{"compound": "C2SiZr", "space_group": "P6_3mc", "method": "PBEsol", "cell volume per atom [Å³/atom]": 13.1}
{"compound": "InN7Sc5Y", "space_group": "Cm", "system": "-1% biaxial strain in the (001) plane", "method": "PBE", "cell volume per atom [Å³/atom]": 12.1}
{"compound": "rocksalt GeSe", "method": "LDA", "cell volume per atom [Å³/atom]": 20.9, "experimental value": "GeSe (Pnma): volume = 22.91 Å³/atom (diffraction)"}
{"compound": "BrCuMgP", "space_group": "P4/mmm", "method": "LDA", "cell volume per atom [Å³/atom]": 17.7}
{"compound": "GeO8Si2Zr", "space_group": "Cmm2", "method": "MACE-MPA-0 (machine-learned potential)", "cell volume per atom [Å³/atom]": 9.6}
{"compound": "Fe2SeTe", "space_group": "P-6m2", "method": "SevenNet-l3i5 (machine-learned potential)", "cell volume per atom [Å³/atom]": 16.9}
{"compound": "GeO4Si", "space_group": "P2_1", "system": "-1% biaxial strain in the (001) plane", "method": "PET-OMat-S (machine-learned potential)", "cell volume per atom [Å³/atom]": 15.2}
{"compound": "Ge3N16Si9", "space_group": "P1", "method": "GFN1-xTB (tight binding)", "cell volume per atom [Å³/atom]": 11.8}
{"compound": "HfS6SnZr", "space_group": "P3m1", "method": "PBE", "cell volume per atom [Å³/atom]": 21.8}
{"compound": "Ag5PdSn2", "space_group": "Pmm2", "system": "+3% biaxial strain in the (100) plane", "method": "PBE", "cell volume per atom [Å³/atom]": 19.4}
{"compound": "AgF6GeRb", "space_group": "P3m1", "method": "SevenNet-l3i5 (machine-learned potential)", "cell volume per atom [Å³/atom]": 17.1}
{"compound": "Al6CuRu2", "space_group": "C2/m", "system": "at 2.5 GPa", "method": "PET-OMAD-S (machine-learned potential)", "cell volume per atom [Å³/atom]": 13.6}
{"compound": "W4S5Se3", "space_group": "Cm", "system": "-0.5% uniaxial strain along [001]", "method": "PET-MAD-S 1.6+D3(BJ) (machine-learned potential)", "cell volume per atom [Å³/atom]": 18.9}
{"compound": "half-Heusler GeHfPt", "space_group": "F-43m", "method": "PBEsol", "cell volume per atom [Å³/atom]": 19.0}
{"compound": "Zn2SeTe", "space_group": "P3m1", "method": "PBE", "cell volume per atom [Å³/atom]": 26.6}
{"compound": "Al2Cd2InO8Sc", "space_group": "Pm", "method": "r2SCAN", "cell volume per atom [Å³/atom]": 12.0}
{"compound": "MnAlF5", "space_group": "Cmcm", "method": "PBE+U", "cell volume per atom [Å³/atom]": 12.6, "experimental value": "volume = 12.03 Å³/atom (diffraction)"}
{"compound": "CoHfNiY", "space_group": "Pmc2_1", "system": "+1.6% uniaxial strain along [100]", "method": "PET-MAD-S 1.6 (machine-learned potential)", "cell volume per atom [Å³/atom]": 17.6}
{"compound": "Bi2Ga3Sb", "space_group": "P3m1", "method": "PBEsol", "cell volume per atom [Å³/atom]": 30.6}
{"compound": "Pb5SSeTe3", "space_group": "I4mm", "system": "-0.8% uniaxial strain along [001]", "method": "LDA", "cell volume per atom [Å³/atom]": 29.5}
{"compound": "AlAs2In3Sb2", "space_group": "Pm", "method": "PBE", "cell volume per atom [Å³/atom]": 31.6}
{"compound": "AlBi2FeO6", "space_group": "Pmm2", "system": "-1% biaxial strain in the (001) plane", "method": "rev-vdW-DF2", "remark": "not the ground state", "cell volume per atom [Å³/atom]": 12.7}
{"compound": "Cd5S3Se2", "space_group": "Cm", "system": "-3% biaxial strain in the (001) plane", "method": "PET-OMAD-S (machine-learned potential)", "cell volume per atom [Å³/atom]": 25.4}
{"compound": "Al4HgNi", "space_group": "R-3m", "system": "-1% biaxial strain in the (0001) plane", "method": "PBEsol", "cell volume per atom [Å³/atom]": 17.2}